Crystal  Space group  System  observed  Method  Remark  Result
trigonal ordered ZnS0.5Se0.5  P3m1, No. 156  -  -  DFT (PBE)  -  lattice parameter a 3.942 Å; lattice constant c 6.475 Å; density 4.607 g/cm3; ⟨dNN⟩ 2.389 Å; shortest Zn–X distance (X in the first shell) 2.358 Å; distance from Zn to its farthest first-shell neighbor 2.484 Å
monoclinic ordered RuGe0.5Si0.5  P21, No. 4  -  RuGe0.5Si0.5 (alloy, P213): band gap = 0.2 eV (electrical transport)  DFT (PBE)  doubtful: the gap is so narrow that the bands may be crossed or inverted  theoretical bandgap 0.13 eV
TiHf2NbO8  P2  +1.5% uniaxial strain along [010]  -  DFT (PBE)  -  magnetization M 0.06 μB per atom
monoclinic N2 O1 Si1 Ti1  Cc, No. 9  -  -  DFT (PBEsol)  -  cell volume per atom 14.2 Å³/atom
Ta2TiVC4  P2/m  +2% biaxial strain in the (001) plane  -  DFT (PBEsol)  -  distance from C to its farthest first-shell neighbor 2.219 Å; lattice strain perpendicular to the (001) planes -1.226 %
tetragonal Cd1 Cu2 O4  I41/a, No. 88  -  -  SevenNet-0 (machine-learned potential)  -  G_Hill 37.90 GPa; Young's modulus (Voigt–Reuss–Hill average) 103.7 GPa; structural energy difference relative to the I41/amd form -47.71 meV atom⁻¹; Poisson's ratio (Voigt–Reuss–Hill average) 0.368; polycrystalline longitudinal elastic wave velocity vl 5.297 km s⁻¹; polycrystalline transverse sound velocity 2.422 km s⁻¹
hexagonal S1 Se1 Sn1  P63mc, No. 186  +0.8% isotropic strain within the (0001) plane  -  PBE+D3(BJ)  -  wavenumber of the lowest-lying optical phonon at the Brillouin zone centre (negative if imaginary) 27.21 1/cm
orthorhombic Co1 Cr1 O4  Pnma, No. 62  +4.5% shear, axes [001] and [100]  -  revTPSS  -  highest spin moment of any atom 0.623 μB